PrLuSe3 in Cmcm was studied in r2SCANh (remark: 4f levels left out), where its calculated E_g equals 1.25 eV. As measured, it has an optical gap of 1.56 eV (at an unstated temperature, by diffuse reflectance).
Within evGW0, defect chalcopyrite zinc thiogallate (on the r2SCAN structure) is found to have a calculated E_g of 4.17 eV.
Within HISS, trigonal BaCu2GeS4 in P3_121 (on the r2SCAN structure) is found to have a calculated E_g of 2.86 eV. In the lab, it shows a band gap of 2.47 eV (powder).
Cu3SbSe3 in Pnma was studied in r2SCAN, where its calculated E_g equals 0.72 eV. When it is measured, the optical gap is 0.95 eV (roughly, from a Tauc plot for an indirect gap, at room temperature, by optical absorption, on a powder).